First-principles data

Mg3Li2Au (P-3m1), +1.5% biaxial strain in the (10-10) plane
functional: PBEsol
unit cell dimension c: 5.820 angstrom
ρ: 4.299 g/cm3
average distance from each atom to its closest neighbor: 2.798 angstrom
shortest Li–neighbor distance in the first coordination shell: 2.770 angstrom
maximum first-shell bond length around lithium: 3.458 angstrom
strain along the (10-10) plane normal: -0.707 %

cinnabar-type HgSe, +4.5% biaxial strain in the (10-10) plane
functional: PBEsol
unit cell dimension c: 10.13 angstrom
ρ: 8.713 g/cm3
average distance from each atom to its closest neighbor: 2.536 angstrom
shortest Hg–neighbor distance in the first coordination shell: 2.529 angstrom
strain along the (10-10) plane normal: -3.921 %
lab value: unstrained HgSe (zincblende, F-43m): density = 8.27 g/cm³

CeRu2Si2 (I4/mmm), -3% biaxial strain in the (100) plane
functional: PBEsol
unit cell dimension c: 9.314 angstrom
ρ: 8.255 g/cm3
average distance from each atom to its closest neighbor: 2.476 angstrom
shortest Ru–neighbor distance in the first coordination shell: 2.337 angstrom
maximum first-shell bond length around ruthenium: 2.382 angstrom
strain along the (100) plane normal: 2.809 %
lab value: unstrained CeRu2Si2 (I4/mmm): a = 4.185, c = 9.794 Å (diffraction)

WC-type NbN, -2.4% biaxial strain in the (10-10) plane
functional: PBEsol
unit cell dimension c: 2.787 angstrom
ρ: 8.627 g/cm3
average distance from each atom to its closest neighbor: 2.180 angstrom
shortest Nb–neighbor distance in the first coordination shell: 2.180 angstrom
maximum first-shell bond length around niobium: 2.203 angstrom
strain along the (10-10) plane normal: 1.507 %
lab value: unstrained NbN (WC type, P-6m2): a = 2.95, c = 2.772 Å (N-deficient, NbN0.80-NbN0.90); unstrained NbN (fcc, Fm-3m): density = 8.4 g/cm³ (298 K)

B11 AgTi, -1.5% uniaxial strain along [100]
functional: PBEsol
unit cell dimension c: 8.108 angstrom
ρ: 7.853 g/cm3
average distance from each atom to its closest neighbor: 2.796 angstrom
shortest Ti–neighbor distance in the first coordination shell: 2.762 angstrom
maximum first-shell bond length around titanium: 2.896 angstrom
strain averaged over the two transverse directions: 0.427 %
lab value: unstrained AgTi (B11, P4/nmm): a = 2.9, c = 8.14 Å

Al3Ga4InSb8 (R3m, No. 160), +1.2% biaxial strain in the (10-10) plane
functional: PBEsol
unit cell dimension c: 86.67 angstrom
ρ: 5.001 g/cm3
average distance from each atom to its closest neighbor: 2.678 angstrom
shortest Sb–neighbor distance in the first coordination shell: 2.663 angstrom
maximum first-shell bond length around antimony: 2.835 angstrom
strain along the (10-10) plane normal: -0.801 %

ScAlN2 (R-3m), -1% biaxial strain in the (10-10) plane
functional: PBEsol
unit cell dimension c: 14.53 angstrom
ρ: 4.324 g/cm3
average distance from each atom to its closest neighbor: 2.091 angstrom
shortest N–neighbor distance in the first coordination shell: 2.064 angstrom
maximum first-shell bond length around nitrogen: 2.188 angstrom
strain along the (10-10) plane normal: 0.540 %

Zn3MgO4 (I-42m, No. 121), +1.5% biaxial strain in the (100) plane
functional: PBE
unit cell dimension c: 9.378 angstrom
ρ: 4.756 g/cm3
average distance from each atom to its closest neighbor: 1.997 angstrom
shortest O–neighbor distance in the first coordination shell: 1.989 angstrom
maximum first-shell bond length around oxygen: 2.013 angstrom
strain along the (100) plane normal: -2.262 %